First-principles data

At the DFT-PBE level, intermetallic DyNi6Sn6 (P6/mmm) shows a lattice constant a of 5.440 Å and a lattice constant c of 8.630 Å.
According to DFT-PBEsol, CoPt3Ni4Si8 (cobalt platinum nickel silicide) (Cm) (-1.5% [001] uniaxial strain) has a lattice constant a of 10.53 Å, a lattice constant b of 6.890 Å, a lattice constant c of 5.677 Å, a density of 8.899 g/cm³, a mean distance to the nearest neighbour of 2.298 Å and a shortest distance from Pt to its first shell of neighbours of 2.400 Å.
According to DFT-PBEsol, S3SiZn (Cc) (+1.5% [001] uniaxial strain) has a lattice constant a of 6.205 Å, a lattice constant b of 11.03 Å, a lattice constant c of 6.147 Å, a density of 3.081 g/cm³, a mean distance to the nearest neighbour of 2.139 Å and a shortest distance from S to its first shell of neighbours of 2.049 Å.
According to DFT-PBEsol, CdMnS2 (cadmium manganese sulfide) (Cm) (+1.6% [100] uniaxial strain) has a lattice constant a of 7.063 Å, a lattice constant b of 11.96 Å, a lattice constant c of 6.515 Å, a density of 4.190 g/cm³, a mean distance to the nearest neighbour of 2.422 Å and a shortest distance from Cd to its first shell of neighbours of 2.525 Å.
At the DFT-r2SCAN level, intermetallic Ti3W2Cu5 (P3m1) (at 10 GPa) shows a lattice constant a of 2.673 Å, a density of 10.19 g/cm³, a mean distance to the nearest neighbour of 2.586 Å and a mean distance from the W site to its 12 nearest neighbours of 2.790 Å.
According to DFT-PBE, InNO4 (P3221) has a lattice constant a of 4.435 Å, a lattice constant c of 11.03 Å, a density of 5.112 g/cm³, a mean distance to the nearest neighbour of 1.521 Å, a shortest distance from N to its first shell of neighbours of 1.376 Å and a longest distance from N to its first shell of neighbours of 1.397 Å.
At the DFT-r2SCAN level, ordered Ge0.5Si0.5O2 (P321) (under biaxial strain of -2% in the (0001) plane) shows a lattice constant a of 5.002 Å, a lattice constant c of 8.943 Å, a density of 2.822 g/cm³, a mean distance to the nearest neighbour of 1.659 Å, a shortest distance from O to its first shell of neighbours of 1.603 Å and a longest distance from O to its first shell of neighbours of 1.741 Å.
According to DFT (LDA), ZnCdNi4O8 (zinc cadmium nickel oxide) (F-43m) has a lattice constant a of 8.215 Å, a density of 6.476 g/cm³ and a mean distance to the nearest neighbour of 1.932 Å.
At the DFT-PBE level, LaCrGe3 (P63/mmc) (spins ferromagnetic) shows a lattice constant a of 6.210 Å, a lattice constant c of 5.766 Å, a density of 7.050 g/cm³ and a mean distance to the nearest neighbour of 2.635 Å. As measured, LaCrGe3 (P63/mmc) has a = 6.2, c = 5.766 Å (single crystal, 295 K, single-crystal X-ray diffraction).
At the DFT-PBE level, InAlPSb (R3m) (+2% uniaxial strain along [11-20]) shows a lattice constant a of 4.316 Å, a lattice constant c of 20.93 Å, a density of 4.291 g/cm³, a mean distance to the nearest neighbour of 2.510 Å, a shortest distance from In to its first shell of neighbours of 2.624 Å and a longest distance from In to its first shell of neighbours of 2.860 Å.
According to DFT-PBEsol, CrGe2S3 (Immm) (-1.2% uniaxial strain along [001]) has a lattice constant a of 3.701 Å, a lattice constant b of 5.228 Å, a lattice constant c of 10.94 Å, a density of 4.605 g/cm³, a mean distance to the nearest neighbour of 2.544 Å and a shortest distance from Ge to its first shell of neighbours of 2.599 Å.
At the rev-vdW-DF2 level, boron phosphide (P-6m2) shows a lattice constant a of 3.210 Å, a lattice constant c of 7.156 Å, a density of 2.173 g/cm³, a mean distance to the nearest neighbour of 1.853 Å, a shortest distance from B to its first shell of neighbours of 1.853 Å and a longest distance from B to its first shell of neighbours of 1.853 Å. As measured, BP (sphalerite, F-43m) has a density of 2.97 g/cm³ (theoretical (X-ray) density).